| Compound | Space group | Functional | Volume [Å³ per atom] | measured |
|---|---|---|---|---|
| Ta6Mn5Fe | No. 71 | r2SCAN meta-GGA | 14.1 | - |
| TiFeCuGa | No. 216 | r2SCAN meta-GGA | 13.1 | - |
| Ca2In3Ga | No. 25 | r2SCAN meta-GGA | 25.9 | - |
| Nd3TiSb5 | No. 193 | r2SCAN+rVV10 | 26.5 | volume 26.08 Å³/atom (295 K, diffraction) |
| Sc3RhGa3Ge2 | No. 189 | r2SCAN meta-GGA | 17.2 | - |
| Ba8Pt2AuIn | No. 10 | r2SCAN meta-GGA | 48.7 | - |
| UOI3 | No. 12 | r2SCAN+rVV10 | 34.1 | - |
| CsKLi2Te2 | No. 99 | r2SCAN+rVV10 | 32.7 | - |
| Y2CuO4 | Cmce | r2SCAN meta-GGA | 12.5 | - |
| SrPd2In | No. 51 | r2SCAN meta-GGA | 22.7 | - |
| Ba2Pd4Bi3As | No. 115 | r2SCAN+rVV10 | 24.8 | - |
| SrAg2Sn2 | No. 139 | r2SCAN meta-GGA | 25.8 | volume 25.58 Å³/atom (diffraction) |
| La2Mg12Ag5 | No. 166 | r2SCAN meta-GGA | 22.3 | - |
| AlMoSbO6 | No. 163 | r2SCAN meta-GGA | 10.5 | - |
| ZnCrP2O7 | No. 2 | r2SCAN+U | 11.7 | - |
| Fr2OsO3 | No. 194 | r2SCAN+rVV10 | 28.5 | - |
| La3Cu4Ga2 | C2/m | r2SCAN meta-GGA | 20.9 | - |
| Sr2CaCu2O4Cl2 | No. 139 | r2SCAN meta-GGA | 15.4 | - |
| CsScP2Se3S4 | No. 5 | r2SCAN+rVV10 | 27.6 | - |
| ThCuSi | No. 187 | r2SCAN meta-GGA | 20.2 | - |
| La2O2(O2) | Immm | r2SCAN meta-GGA | 16.5 | - |
| Tl2Sr(SeO3)2 | C2/m | r2SCAN+rVV10 | 18.4 | - |
| Ag2Te4O11 | No. 2 | r2SCAN meta-GGA | 13.2 | - |
| Ac2AuAs2O | No. 12 | r2SCAN meta-GGA | 24.4 | - |
| Ag2PbMnF8 | No. 10 | r2SCAN+U | 14.6 | - |
| Ba2CaCu4O8 | No. 65 | r2SCAN meta-GGA | 13.4 | - |
| RbK2TeF | No. 123 | r2SCAN+rVV10 | 29.9 | - |
| KTlGeTe2S | C2/m | r2SCAN+rVV10 | 32.9 | - |
| La3Rh4Sn4 | No. 217 | r2SCAN meta-GGA | 23.7 | - |
| Hf4Co2Al5 | No. 10 | r2SCAN meta-GGA | 17.3 | - |
| Tl3Er2YSe6 | C2/m | r2SCAN+rVV10 | 28.1 | - |
| C10H16ClN2S4Sb | No. 2 | r2SCAN+rVV10 | 11.1 | - |